DFT results

Compound	Space group	System	Theory	Theoretical largest energy gap near the Fermi level [eV]	Theoretical energy gap between occupied and unoccupied states [eV]	expt.
NiPS$_3$ (nickel thiophosphate)	No. 12	neutral point defect $\mathrm{S_{Ni}}$, supercell size: 30 atoms	r²SCAN+rVV10	0.738	0.738	undoped NiPS3 (C2/m): band gap = 1.6 eV
PbTe (lead(II) telluride)	No. 139	ε$_{biaxial}$ = +1%, strain plane (001)	r²SCAN+rVV10	1.013	1.013	unstrained PbTe (Fm-3m): band gap = 0.31 eV (direct)
malayaite (CaSnSiO$_5$)	-	point defect $\mathrm{Ge_{Sn}}$, sublattice concentration 1/4	r²SCAN+D3(BJ)	3.841	3.841	-
TaNbP$_2$O$_{10}$	No. 99	neutral point defect $\mathrm{V_{O}}$ (site 3 of 4), supercell size: 28 atoms	r2SCAN	2.446	0.000	-
cadmium scandium oxide (CdSc$_2$O$_4$)	No. 160	-	HSE06	4.601	4.601	-
Ge$_2$SiN$_4$	No. 122	neutral point defect $\mathrm{Si_{Ge}}$, supercell size: 28 atoms	r2SCAN	3.135	3.135	-
GeSi$_2$	No. 156	point defect $\mathrm{Al_{Ge}}$ (site 2 of 2), sublattice concentration 1/8	PBE	0.396	0.000	-
HfZrS$_2$Se$_2$	No. 164	-	MS2	0.455	0.455	-
ordered CdS$_{0.1}$Se$_{0.9}$	No. 1	-	PBE0@PBE	2.151	2.151	-
barium zirconium titanium oxide (Ba$_3$ZrTi$_2$O$_9$)	No. 35	point defect $\mathrm{F_{O}}$ (next to 2 Ti), sublattice concentration 1/18	PBEsol	2.348	0.000	-
magnesium beryllium oxide (MgBe$_3$O$_4$)	No. 8	neutral point defect $\mathrm{Mg_{Be}}$ (site 3 of 3), supercell size: 32 atoms	HSE06@PBE	7.223	7.223	-
GeSi$_5$	No. 44	neutral point defect $\mathrm{Si_{Ge}}$, supercell size: 30 atoms	GFN1-xTB (tight binding)	0.473	0.473	-
Bi$_2$O$_2$Se (bismuth oxyselenide)	No. 139	point defect $\mathrm{Pb_{Bi}}$, 25% Pb doping	PBEsol	0.692	0.000	-
AlF$_3$ (aluminum trifluoride)	No. 221	neutral point defect $\mathrm{V_{F}}$, supercell size: 32 atoms	vdW-DF-C09	4.585	1.373	undoped AlF3 (R-3c): band gap = 11.0 eV (approximate value)
Sn5S7Se3	P3m1	-	LDA	0.580	0.580	SnS1.4Se0.6 (alloy, P-3m1): band gap = 1.65 eV (300 K, optical absorption)
ZrSe$_2$ (zirconium diselenide)	-	freestanding sheet	PBEsol	0.333	0.333	-